Computed values

When the point defect Pd_Ni (site 2 of 3) in Ni7Pt5 (space group C2/m, No. 12) (1 in every 21 substituted) is calculated with HSE, the DOS within ~0.4 eV of EF is 0.283 states/eV per atom, the spin polarization around the Fermi energy is -18.40 %, the net spin magnetic moment per cell is 25.55 μ_B and the maximum site-projected spin moment is 1.244 μ_B.

We ran r²SCAN on Fe (space group Fm-3m, No. 225) and found that its volume per atom is 10 A^3/atom. As measured, Fe (Im-3m) has a volume of 11.70 Å³/atom (8 K, diffraction).

We ran HSEsol+SOC on ordered LaGa0.5Al2.5(010) surface (space group Amm2, No. 38) (d_slab = 16.5 Å) and found that its calculated band gap is 0.0 eV.

When PdAl (space group P213) is calculated with r²SCAN (remark: doubtful), the DOS within ~0.2 eV of EF is 0.238 states/eV per atom.